compound  space group  observed  theory  result
La2NiRh3Sb4  #115  -  DFT-r2SCAN  magnitude of the Ni quadrupole coupling constant 1.05 MHz; highest NQR transition frequency for Ni 0.524 MHz
Sc2Pd2Ga3  C2/m  -  DFT-r2SCAN  magnitude of the Pd quadrupole coupling constant 51.3 MHz; highest NQR transition frequency for Pd 14.6 MHz
Sc2MgRu  P4/mmm  -  DFT-r2SCAN  magnitude of the Mg quadrupole coupling constant 0.421 MHz; highest NQR transition frequency for Mg 0.126 MHz; EFG tensor eigenvalue V_zz for Ru 5.59 ×10²¹ V/m²; η of the EFG at Ru 0.00; magnitude of the Ru quadrupole coupling constant 62.2 MHz; highest NQR transition frequency for Ru 18.7 MHz
Mg2HfNb3N6  #12  -  DFT-r2SCAN  magnitude of the Hf quadrupole coupling constant 519 MHz; highest NQR transition frequency for Hf 108 MHz
BaNiPu2N4  #63  -  DFT-r2SCAN  magnitude of the Ni quadrupole coupling constant 18.9 MHz; highest NQR transition frequency for Ni 9.49 MHz
Sr4NiRe2O12  #166  -  r2SCAN+U  magnitude of the Re quadrupole coupling constant 178 MHz; highest NQR transition frequency for Re 53.4 MHz
BaCo2(AsO4)2 (BCAO)  #148  -  r2SCAN+U  magnitude of the Co quadrupole coupling constant 106 MHz; highest NQR transition frequency for Co 22.8 MHz; EFG tensor eigenvalue V_zz for As -6.73 ×10²¹ V/m²; η of the EFG at As 0.00; magnitude of the As quadrupole coupling constant 50.6 MHz; highest NQR transition frequency for As 25.3 MHz
CsCuF4  I4/mcm  -  DFT-r2SCAN  magnitude of the Cu quadrupole coupling constant 113 MHz; highest NQR transition frequency for Cu 56.6 MHz; EFG tensor eigenvalue V_zz for F 21.2 ×10²¹ V/m²; η of the EFG at F 0.14
La2Sc2Ga2O  #139  -  DFT-r2SCAN  magnitude of the Sc quadrupole coupling constant 8.47 MHz; highest NQR transition frequency for Sc 1.78 MHz; EFG tensor eigenvalue V_zz for Ga 0.34 ×10²¹ V/m²; η of the EFG at Ga 0.00; magnitude of the Ga quadrupole coupling constant 1.40 MHz; highest NQR transition frequency for Ga 0.699 MHz
Ra3MgNb2O9  #164  -  DFT-r2SCAN  magnitude of the Nb quadrupole coupling constant 6.78 MHz; highest NQR transition frequency for Nb 1.13 MHz
Bi2MnF8  C2/m  -  r2SCAN+U  magnitude of the Mn quadrupole coupling constant 18.4 MHz; highest NQR transition frequency for Mn 5.27 MHz
V2NiB2  #127  -  DFT-r2SCAN  magnitude of the Ni quadrupole coupling constant 7.09 MHz; highest NQR transition frequency for Ni 3.54 MHz; EFG tensor eigenvalue V_zz for B 0.19 ×10²¹ V/m²; η of the EFG at B 0.65; magnitude of the B quadrupole coupling constant 0.190 MHz; highest NQR transition frequency for B 0.102 MHz
ordered Mg0.5Zn0.5Ga  #62  -  DFT-r2SCAN  magnitude of the Zn quadrupole coupling constant 5.22 MHz; highest NQR transition frequency for Zn 1.53 MHz
KCuZrSe3  #63  -  DFT-r2SCAN  magnitude of the Cu quadrupole coupling constant 5.24 MHz; highest NQR transition frequency for Cu 2.62 MHz; EFG tensor eigenvalue V_zz for Zr 2.53 ×10²¹ V/m²; η of the EFG at Zr 0.46; magnitude of the Zr quadrupole coupling constant 10.8 MHz; highest NQR transition frequency for Zr 3.11 MHz
ZrTi2Si  #63  -  DFT-r2SCAN  magnitude of the Ti quadrupole coupling constant 10.3 MHz; highest NQR transition frequency for Ti 2.18 MHz; EFG tensor eigenvalue V_zz for Si -0.54 ×10²¹ V/m²; η of the EFG at Si 0.74
ordered TlI0.5Br0.5  #123  -  r2SCAN+rVV10  magnitude of the Br quadrupole coupling constant 0.619 MHz; highest NQR transition frequency for Br 0.310 MHz
ScNiPt4Ga2  P4/mmm  -  DFT-r2SCAN  magnitude of the Ni quadrupole coupling constant 13.1 MHz; highest NQR transition frequency for Ni 6.53 MHz
ZnSb (zinc monoantimonide)  #44  -  r2SCAN+rVV10  magnitude of the Sb quadrupole coupling constant 437 MHz; highest NQR transition frequency for Sb 131 MHz
Ni5Al2Ge  #139  -  DFT-r2SCAN  magnitude of the Ge quadrupole coupling constant 9.70 MHz; highest NQR transition frequency for Ge 1.62 MHz
C11H11CaNO7  #2  -  r2SCAN+rVV10  magnitude of the N quadrupole coupling constant 3.52 MHz; highest NQR transition frequency for N 2.73 MHz
ScVCo2Sb2  Pmn21  -  DFT-r2SCAN  magnitude of the V quadrupole coupling constant 1.77 MHz; highest NQR transition frequency for V 0.379 MHz
FrAs4O6Cl  #191  -  r2SCAN+rVV10  magnitude of the Cl quadrupole coupling constant 0.051 MHz; highest NQR transition frequency for Cl 0.025 MHz
CaMgSi2O6 (calcium magnesium metasilicate)  #15  quadrupole coupling 2.1 MHz (for Mg, for ²⁵Mg, by magic-angle-spinning NMR, on a powder)  DFT-r2SCAN  magnitude of the Mg quadrupole coupling constant 18.4 MHz; highest NQR transition frequency for Mg 5.52 MHz; EFG tensor eigenvalue V_zz for Si -3.64 ×10²¹ V/m²; η of the EFG at Si 0.26
Zr4PtGa  #124  -  DFT-r2SCAN  magnitude of the Ga quadrupole coupling constant 28.5 MHz; highest NQR transition frequency for Ga 14.2 MHz
Cs2Pd3ScF12  R-3m  -  DFT-r2SCAN  magnitude of the Sc quadrupole coupling constant 5.89 MHz; highest NQR transition frequency for Sc 1.26 MHz
CaCoRhSi2  #119  -  DFT-r2SCAN  magnitude of the Co quadrupole coupling constant 29.3 MHz; highest NQR transition frequency for Co 6.27 MHz; EFG tensor eigenvalue V_zz for Rh 0.12 ×10²¹ V/m²; η of the EFG at Rh 0.00; EFG tensor eigenvalue V_zz for Si 1.75 ×10²¹ V/m²; η of the EFG at Si 0.25
Cs3NaTi2Cl9  #12  -  r2SCAN+U+rVV10  magnitude of the Ti quadrupole coupling constant 30.1 MHz; highest NQR transition frequency for Ti 5.88 MHz
NaZnSbS3  P21/m  -  r2SCAN+rVV10  magnitude of the Zn quadrupole coupling constant 6.97 MHz; highest NQR transition frequency for Zn 2.08 MHz; EFG tensor eigenvalue V_zz for Sb -24.2 ×10²¹ V/m²; η of the EFG at Sb 0.10; magnitude of the Sb quadrupole coupling constant 317 MHz; highest NQR transition frequency for Sb 95.0 MHz
Ca2MgAl2  #71  -  DFT-r2SCAN  magnitude of the Mg quadrupole coupling constant 8.89 MHz; highest NQR transition frequency for Mg 2.66 MHz; EFG tensor eigenvalue V_zz for Al -1.15 ×10²¹ V/m²; η of the EFG at Al 0.84; magnitude of the Al quadrupole coupling constant 4.09 MHz; highest NQR transition frequency for Al 1.11 MHz
NbMnIr6  P-6m2  -  DFT-r2SCAN  magnitude of the Mn quadrupole coupling constant 7.39 MHz; highest NQR transition frequency for Mn 2.17 MHz
SrNiPd2In4  #166  -  DFT-r2SCAN  magnitude of the Pd quadrupole coupling constant 3.31 MHz; highest NQR transition frequency for Pd 0.992 MHz
V6CrNi  Cmmm  -  DFT-r2SCAN  magnitude of the Ni quadrupole coupling constant 7.94 MHz; highest NQR transition frequency for Ni 4.17 MHz